| formula | symmetry | case | functional | remark | result | experimental value |
|---|---|---|---|---|---|---|
| CuAlS<sub>2</sub> | No. 166 | using the ScCuS<sub>2</sub> cell parameters | mBEEF | doubtful | hole effective mass (harmonic mean over directions) 1.006 m_0 | unstrained CuAlS2 (I-42d): hole mass = 1.1 m_e (single crystal, heavy holes, topmost valence band V1, from exciton translation mass 1.0-1.3, exciton reflectivity analysis) |
| KCd2Hg2As3 | R-3m | - | MACE-MPA-0 (machine-learned potential) | - | frequency of the lowest Γ-point optical mode (negative values denote imaginary frequencies) 20.53 1/cm | - |
| ordered MnAl<sub>0.5</sub>Ga<sub>0.5</sub> | No. 123 | - | r²SCAN | - | K<sub>0</sub> 119 GPa | - |
| HfSrBaS<sub>4</sub> | No. 65 | (001)-plane biaxial strain: +1% | r²SCAN | - | E<sub>strain</sub> 1.802 meV per atom; avg. in-plane stress (+ = tension) 1.064 GPa | - |
| Pd<sub>2</sub>ZrMg | No. 194 | - | PBEsol | without LO-TO splitting | top zone-centre optical mode 322 1/cm | - |
| CaBaP | No. 129 | - | r²SCAN | - | frequency of the lowest Γ-point optical mode (negative values denote imaginary frequencies) 58.98 1/cm | - |
| C<sub>4</sub>H<sub>6</sub>N<sub>6</sub>Se<sub>3</sub> | No. 15 | - | HSE06+D3(BJ) | doubtful: it includes the strain energy of another functional's geometry | ΔH<sub>f</sub> 0.06 eV per atom | - |
| NiAu<sub>5</sub>As | No. 123 | - | HISS | doubtful: it relaxed to a cell whose proportions differ from the given one's by over 8% | stiffness matrix element C33 133.3 GPa; stiffness matrix element C44 24.44 GPa; Poisson's ratio ν<sub>H</sub> in the Hill approximation 0.425; polycrystalline longitudinal sound velocity 3.099 km s⁻¹; S-wave velocity of the polycrystalline material 1.117 km s⁻¹; Debye temperature from elastic wave velocities 145.1 K | - |
| ordered NaIn<sub>0.5</sub>Al<sub>0.5</sub>Se<sub>2</sub> | No. 82 | - | DD-PBE0 | - | calculated direct band gap 3.209 eV | - |
| silicon ditelluride | No. 140 | - | HSE06+D3 | - | density 4.006 g/cm³; mean NN distance 2.510 angstrom; lattice parameter along the a axis 8.509 angstrom; c 6.488 angstrom; mean distance d<sub>avg</sub> of the 2 nearest atoms from the Te site 2.510 angstrom | SiTe2 (phase not stated): density = 4.39 g/cm³ |
| Mo3Co4Sn2 | P-3m1 | +1.12% shear strain between [1-100] and [0001] | SCAN+rVV10 | - | electronic DOS in a window of about ±0.2 eV centered on the Fermi energy 0.497 states/eV per atom; spin polarization near the Fermi level 35.04 %; largest atomic spin magnetic moment 1.620 μB | - |
| PtMn<sub>5</sub> | No. 65 | - | LDA (VWN) | - | electronic DOS in a window of about ±0.4 eV centered on the Fermi energy 1.110 states/eV per atom; largest atomic spin magnetic moment 2.206 μB | - |
| Pt5Cu | P4/mmm | - | r²SCAN+SOC | - | electronic DOS in a window of about ±0.2 eV centered on the Fermi energy 1.317 states/eV per atom | - |
| ZnSnSeTe | No. 11 | - | rev-vdW-DF2 | - | calculated band gap 0.50 eV | - |
| calcium pyrotantalate | No. 227 | +1% [110] uniaxial strain | PBEsol | - | volume 12.9 Å³ per atom | unstrained Ca2Ta2O7 (Fd-3m): volume = 12.67 Å³/atom (diffraction) |
| UBa<sub>2</sub>P<sub>2</sub>O<sub>10</sub> | No. 12 | - | HSE06+BSE | doubtful | binding energy E<sub>b</sub> of the lowest-energy direct exciton 2.714 eV; optical gap (lowest bright exciton) 3.500 eV | - |